First-principles data

crystal	space group	case	method	remark	result	observed
Bi₂STeI₂	Pm	-	PET-OMat-S+D3(BJ) (machine-learned potential)	without LO-TO splitting	highest Γ-point phonon frequency 232 cm⁻¹	-
L21 Rh₂NiSn	-	Fe-on-Ni substitution (Fe_Ni), sublattice concentration 1/8	r2SCAN	doubtful: the cells may be in different spin or electronic states, so their differences needn't come from the stated change	substitution energy -0.72 eV	-
Sr₂Ga₂Ge	C2/m	neutral interstitial Kr atom (Krᵢ), 30-atom simulation cell, with respect to the elemental phases	r2SCAN	-	defect formation enthalpy ΔHf 3.46 eV	-
CsSrTeF	P4/nmm	-	HSE06	-	me* 0.92 mₑ	-
Ta₂Nb₂MoP₅	P-6m2	neutral Mo self-interstitial (Moᵢ), 30-atom simulation cell, with respect to the elemental phases	HSE06	doubtful: it includes the strain energy of another functional's geometry	defect formation enthalpy ΔHf 6.24 eV	-
Hf₃Si₂	-	(101) slab, approximately 8 Å thick, with Ti on the outermost Hf sites	PBEsol	-	average distance from each atom to its closest neighbor 2.583 Å; thickness d from the bottommost to the topmost atom 7.142 Å; dNN between a substituted site and the rest of the film 2.496 Å	-
Cu₂HgGeSTe₃	Cm	(010)-oriented surface, film 12.7 angstroms in thickness	r2SCAN	-	conduction band minimum below the vacuum level 4.84 eV	-
Be2FeRuSi2	Amm2	-	r2SCAN	-	energy of mixing ΔE_mix (reference states: BeRuSi and BeFeSi, both in space group I4mm) 32.71 meV per atom	-
Ca3Ir2Ge4	C2/m	-	optB88-vdW	-	theoretical band-gap energy 0.00 eV	-
In₃S₄	I4₁/amd	Bi-on-In substitution (Bi_In) (4-fold site), sublattice concentration 1/12	MACE-MPA-0 (machine-learned potential)	-	substitution energy 0.93 eV	-
Sr₂HfTiO₆	I4/m	-	r2SCAN	doubtful	me* 0.80 mₑ	-
NiAgF₂	R-3m	-	PBEsol	-	⟨vF⟩ 2.668 10⁵ m/s; maximum local spin moment 1.605 μB	-
Ga₂Al₅As₄Sb₃	R3m	-	HSE12	-	theoretical widest gap in the density of states around EF 0.763 eV; theoretical E_gap (HOMO-LUMO) 0.763 eV	-
NaFeGe2O6	C2/c	-	r2SCAN	not the ground state	cell volume per atom 11.8 Å^3/atom	-
Sr₇CaRu₄Ga₄	R3m	-	HSE06	-	density of states N(E) averaged over approximately EF ± 0.4 eV 0.569 states/eV per atom; energy of mixing ΔE_mix (reference states: Sr₂RuGa and Ca₂RuGa, both in space group R3m) 0.376 meV per atom	-
In6GaP7	Imm2	-	HSE06	-	theoretical widest gap in the density of states around EF 1.469 eV; theoretical E_gap (HOMO-LUMO) 1.469 eV	-
ScHfMo₄	F-43m	neutral Hf-on-Sc antisite (Hf_Sc), 24-atom supercell	r2SCAN+D3(BJ)-ATM+SOC	-	density of states N(E) averaged over approximately EF ± 0.4 eV 0.702 states/eV per atom	-
Ga2Ti2O7	P21/c	-	HSE06	-	length of lattice vector a 5.208 Å; lattice parameter b 9.877 Å; lattice parameter c 5.512 Å	-
BaYAgSe₃	Cmcm	(110)-oriented surface, film 12.1 angstroms in thickness	PET-OMAD-S (machine-learned potential)	-	surface energy γ 0.58 J m⁻²	-
Sn₅Ge₃Si₄	P3m1	As-on-Ge substitution (As_Ge) (next to 3 Ge and 1 Sn), sublattice concentration 1/9	r2SCAN+D3(BJ)	doubtful	substitution energy 0.28 eV	-
BaMgCuAs2	I-4m2	(100) surface, 6.3 Å film	r2SCAN	-	density of states N(E) averaged over approximately EF ± 0.2 eV 0.373 states/eV per atom	-
La₂Pd₃AuAs₄	P-4m2	neutral vacant La site (Va_La), 30-atom simulation cell, with respect to the elemental phases	MACE-MPA-0 (machine-learned potential)	-	defect formation enthalpy ΔHf 4.10 eV	-
Rb₂HfF₆	P-3m1	-	HSE06	-	theoretical widest gap in the density of states around EF 9.398 eV; theoretical E_gap (HOMO-LUMO) 9.398 eV	-
CsKO	C2/m	(001)-oriented surface, film 13.5 angstroms in thickness	r2SCAN	-	E_vac − E_VBM 1.78 eV	-
CoPd₇	Fm-3m	-	r2SCAN	-	density of states N(E) averaged over approximately EF ± 0.4 eV 0.944 states/eV per atom; spin polarisation in the vicinity of the Fermi level -44.43 %; maximum local spin moment 2.398 μB	-
Y₈Bi₃SbTe₄	R-3m	-	optB88-vdW	-	density of states N(E) averaged over approximately EF ± 0.4 eV 0.443 states/eV per atom	-
Mg2HfZn3	P4/mmm	(101) surface, 12.0 Å film	rev-vdW-DF2	doubtful: it includes the strain energy of another functional's geometry	surface energy γ 1.34 J m⁻²	-
Nb₂MnSi₂	P4/mbm	Ge-on-Si substitution (Ge_Si), sublattice concentration 1/12	PBEsol	not the ground state	density of states N(E) averaged over approximately EF ± 0.4 eV 0.584 states/eV per atom; spin polarisation in the vicinity of the Fermi level -9.40 %; M_tot per cell 13.73 μB; maximum local spin moment 2.317 μB	-
Zr₃Nb₂MoN₆	P-6m2	O-on-N substitution (O_N) (site 2 of 3), with 16.7% oxygen	SOGGA	-	density of states N(E) averaged over approximately EF ± 0.4 eV 0.397 states/eV per atom	-
LiGaSi₂O₆ clinopyroxene	C2/c	-	PBEsol	-	cell volume per atom 10.2 Å^3/atom	volume = 10.13 Å³/atom (343 K, diffraction)
Ti₅FeN₆	C2/m	neutral Fe-on-Ti antisite (Fe_Ti) (site 3 of 3), 36-atom simulation cell, with respect to the elemental phases	HSE06	not the ground state; doubtful: it includes the strain energy of another functional's geometry	defect formation enthalpy ΔHf 3.35 eV	-
InAuZrTe3	Cmcm	-	PET-OMat-S (machine-learned potential)	without LO-TO splitting	highest Γ-point phonon frequency 179 cm⁻¹	-